DFT results

According to PET-MAD-S 1.6 (machine-learned potential), 2H-SiC (external pressure of 10 GPa) has a V/N of 9.9 Å^3/atom. In the lab, SiC (P63mc) at ambient pressure shows a volume of 10.34 Å³/atom (diffraction).